## Ni-Mn-In compound Ni2MnIn (Fm-3m)
HSEsol results
Ni spin moment: 0.93 μB
Mn spin moment: 4.15 μB
measured: ordered moment 0.34 μB (for Ni, 15 K, XMCD), ordered moment 3.7 μB (for Mn, 15 K, XMCD)

## CdCl2-type nickel(II) iodide
DFT (PBEsol) results
Ni spin moment: 1.16 μB
measured: ordered moment 1.6 μB (for Ni, at 4.2 K)

## L21 AlHfNi2
DFT (PBE) results
Ni spin moment: 0.00 μB

## alpha-nickel(II) sulfide
r2SCAN meta-GGA results
Ni spin moment: 1.22 μB
measured: ordered moment 1.7 μB (hexagonal, for Ni, neutron diffraction)

## magnesium nickel carbide (MgNi3C) (Pm-3m)
HSE06+D3 results
Ni spin moment: 0.26 μB

## γ′-trinickel aluminide (Pm-3m)
r²SCAN+D3 results
Ni spin moment: 0.36 μB
measured: ordered moment 0.075 μB (cubic Cu3Au type (L1_2), for Ni, magnetisation)

## rutile NiF2 (P42/mnm)
LAK results
Ni spin moment: 1.74 μB
measured: ordered moment 2 μB (rutile, for Ni)

## lithium nickel phosphate (LiNiPO4) (Pnma)
DFT (PBE) results
Ni spin moment: 1.56 μB
measured: ordered moment 2.2 μB (for Ni, give or take 0.2, at 5 K, by neutron diffraction, on a single crystal)